First-principles data

compound, symmetry, system, method, remark, top optical phonon [cm⁻¹], experimental value
B1 caesium chloride, -, -, PBE+D3, without LO-TO splitting, 84, "CsCl (Pm-3m): highest zone-centre phonon 101 cm⁻¹ (film, far-infrared transmission)"
ZrN, P63/mmc, +0.75% biaxial strain in the (10-10) plane, PBE, without LO-TO splitting, 602, -
Al₂InGa₃As₆, P31m, +1.6% biaxial strain in the (0001) plane, MACE-MPA-0 (machine-learned potential), without LO-TO splitting, 323, -
Mo₂RhNiAl₄, R3̄m, -, LDA, without LO-TO splitting, 364, -
MgNiO2, R-3m, -, PBEsol, without LO-TO splitting, 531, -
WMoS2Se2, -, "sheet, +0.75% biaxial strain in its plane", PBEsol, without LO-TO splitting, 407, -
2H delafossite copper indium oxide, -, +2.4% biaxial strain in the (0001) plane, PET-OMAD-S+D3(BJ) (machine-learned potential), without LO-TO splitting, 717, "unstrained CuInO2 (3-layer polytype, R-3m): highest zone-centre phonon 678 cm⁻¹ (powder, Raman)"
In₃PAs₂, Imm2, -, PBEsol, without LO-TO splitting, 305, -